Crystal; Symmetry; Case; Method; Result; experimental value
TaW2N3; P-62m; (10-10) surface, 12.9 Å film; DFT (PBE); E_vac − E_F 4.59 eV; -
SiGe; Cm; neutral vacancy on the Ge sublattice (site 5 of 6), 36-site supercell, μ_Ge at the Ge-rich limit; DFT (PBE); E_form 3.41 eV; -
LaIrSi₃; I4mm; -; DFT (PBEsol); "cell length a 4.256 Å; unit-cell parameter c 9.812 Å"; a = 4.278, c = 9.831 Å (BaNiSn3-type tetragonal, 300 K, powder neutron diffraction)
rutile GeO₂; -; -; rigid-ion Morse (force field); volume 9.4 Å^3/atom; volume = 9.26 Å³/atom (diffraction)